Calculated properties

V6C3P (R3, no. 146) was studied in PBEsol+DMFT, where its largest persistent d-electron local moment in the paramagnet equals 0.202 μ_B, its highest instantaneous on-site magnetic moment of the d electrons equals 1.819 μ_B and its m*/m_band equals 1.283. Within DFT-HSE06, ordered Sr0.5Ca0.5O (P-3m1, no. 164) (P-3m1 ordering, 12% unlike pairs) is found to have an energy difference ΔE with respect to the P-3m1 arrangement having 25% dissimilar-atom pairs of 0.510 meV atom⁻¹. Within DFT-PBEsol, orthorhombic lead zirconium oxide (+1% (001) biaxial strain) is found to have a volume of 14 Å3/atom. Experiment gives unstrained PbZrO3 (Pbam) a volume of 14.25 Å³/atom (300 K, diffraction). LuCuO3 (R-3c) was studied in DFT-r2SCAN, where its volume equals 10 Å3/atom. SrTaSb2 (R-3m, no. 166) was studied in DFT-HSE06, where its electronic DOS in a window of about ±0.2 eV centered on the Fermi energy equals 0.513 states/eV per atom. Within DFT-r2SCAN, Co4CuSn5 (P4/mmm, no. 123) is found to have an electronic DOS in a window of about ±0.2 eV centered on the Fermi energy of 0.498 states/eV per atom, a spin polarization near E_F of -13.29 % and a largest on-site spin moment of 1.034 μ_B. Zr2AuIn3 (R-3m, no. 166) was studied in PET-OMat-S (machine-learned potential), where its E_f equals -0.2 eV per atom. Within DFT-PBEsol, MgHfBi (P4/nmm) is found to have an E_f of -0.3 eV per atom. Within DFT-PBEsol, ordered Rb0.5Na0.5O3 (C2/m, no. 12) is found to have a volume of 15 Å3/atom. Within DFT-r2SCAN, InAlNSb (Pmc2_1, no. 26) is found to have an E_f of -0.3 eV per atom. MnRu2Ga (R-3m) (+1.5% biaxial strain in the (10-10) plane) was studied in DFT-HSE06, where its electronic DOS in a window of about ±0.4 eV centered on the Fermi energy equals 0.525 states/eV per atom, its largest on-site spin moment equals 3.765 μ_B, its elastic strain energy equals 7.745 meV atom⁻¹ and its average in-plane stress (σ_xx + σ_yy)/2 (tensile > 0) equals 5.923 GPa. Hf3W (Immm, no. 71) (keeping the Ta3W lattice) was studied in PET-OMat-S (machine-learned potential), where its Voigt–Reuss–Hill shear modulus equals 55.50 GPa, its Young's modulus (Voigt–Reuss–Hill average) equals 152.3 GPa, its Poisson's ratio ν_H in the Hill approximation equals 0.372, its polycrystalline longitudinal sound velocity equals 4.022 km s⁻¹, its transverse elastic wave velocity in the polycrystal equals 1.813 km s⁻¹ and its Debye temperature from elastic wave velocities equals 233.6 K. C10H16N2S2 (P-1, no. 2) (P = 1 GPa) was studied in r2SCAN+D3(BJ), where its hole eff. mass (directional harmonic avg.) equals 1.600 m₀. MgTiFe4 (F-43m, no. 216) (-0.5% [111] uniaxial strain) was studied in DFT-PBEsol (remark: doubtful), where its volume equals 12 Å3/atom. Mo5V3 (Cmmm, no. 65) was studied in LAK, where its electronic DOS in a window of about ±0.2 eV centered on the Fermi energy equals 0.516 states/eV per atom. SrCa2MoN4 (Pmn2_1, no. 31) (P = 2 GPa) was studied in DFT-PBEsol, where its m_e* equals 0.87 m₀.